BClBrI (P2<sub>1</sub>/m) (at p = 2 GPa) was studied in HSE06+D3, where its lowest zone-centre optic mode frequency (negative when imaginary) equals 29.61 cm⁻¹.
Sr2CoCu (R3m) was studied in LDA, where its volume equals 26.9 Å^3/atom.
AgNi2Sn (P4/mmm) was studied in PET-OMat-S (machine-learned potential), where its Voigt–Reuss–Hill shear modulus equals 42.06 GPa, its E<sub>Hill</sub> equals 114.0 GPa, its elastic stiffness coefficient c<sub>11</sub> equals 191.7 GPa, its elastic stiffness coefficient c<sub>12</sub> equals 81.00 GPa, its elastic stiffness coefficient c<sub>13</sub> equals 119.5 GPa and its elastic stiffness coefficient c<sub>33</sub> equals 155.2 GPa.
Within r2SCAN, Ge<sub>4</sub>SiC<sub>3</sub> (P3m1) is found to have a volume of 14.6 Å^3/atom.
ScSbNi<sub>2</sub>O<sub>6</sub> (R3) was studied in optB86b-vdW (remark: not the ground state), where its maximum spin magnetic moment on a single atom equals 1.554 Bohr magnetons. Measurements on it find an ordered moment of 1.72 μB (for Ni, 4 K, neutron powder diffraction).
Within r2SCAN, Au<sub>3</sub>Cu<sub>2</sub> intermetallic (Immm) is found to have a lowest zone-centre optic mode frequency (negative when imaginary) of 62.92 cm⁻¹.
Within WC, D019 Ni<sub>3</sub>In is found to have a magnetic moment of 0.13 μ_B/atom.
WVS3Te (P3m1) was studied in SCAN+rVV10, where its magnetic moment equals 0.15 μ_B/atom.